Crystal  Symmetry  Functional  Remark  Calculated bandgap energy [eV]  observed
ordered Sn₀.₂₅Ge₀.₇₅O₂  #71  evGW0  -  4.0  -
Li₃Ti₄NiPt₃In₃Sn  #8  HSE06 with spin-orbit coupling  -  1.0  -
Ba₄MgGe₂N₆  #70  DFT-HSE06  -  2.8  -
TeS₂  #166  DFT-HSE06  -  0.8  -
β-Si₃N₄  -  DFT-HSE06  -  5.8  Si3N4 (γ, spinel, Fd-3m): band gap = 5.05 eV (direct)
Lu₂HfO₅  #63  PBE0  -  6.4  -
TiV₂O₇  #205  DD-RSH-CAM  -  4.9  -
Li₂Mg₂S₃  #44  HSE06+D3  -  4.5  -
MoZnAs2  R3m  DFT-HSE06  -  0.3  -
AlSnPO6  P312  DD-RSH-CAM with spin-orbit coupling  -  5.8  -
CsCN₃  #2  HSEsol  -  5.0  -
Ti₂GeO₆  #141  DD-RSH-CAM with spin-orbit coupling  -  5.0  -
TlTaO₃  #221  r2SCANh  -  1.5  -
full-Heusler Li₂TlBi  -  r2SCAN+rVV10  without spin-orbit coupling  0.1  -
La3YN4  I-43m  DFT-HSE06  -  0.9  -
TaAu3  I4/mmm  r2SCAN+rVV10  -  0.0  -
DyNiCuSi₂  #129  DFT-r2SCAN  4f levels left out  0.0  -
Li₂Zn₃Ge₃O₄N₄  #17  DFT-HSE06  -  3.6  -
CsAgIn₂Te₄  #15  DFT-r2SCAN  -  1.2  -
Ta₃VB₈  #191  DFT-r2SCAN  -  0.0  -
Pd₂P₃S  #15  DFT-HSE06  -  1.5  -
cubic double perovskite Ba₂YNbO₆  -  r2SCANh  -  4.4  band gap = 3.8 eV (powder, diffuse reflectance)
Al₂SiO₅  #15  DD-r2SCANH  -  9.4  Al2SiO5 (Pnma): band gap = 9.1 eV (single crystal, XPS valence edge plus core-level electron energy loss onset)
CuFe₂O₄H  #166  DFT-HSE06  -  2.0  -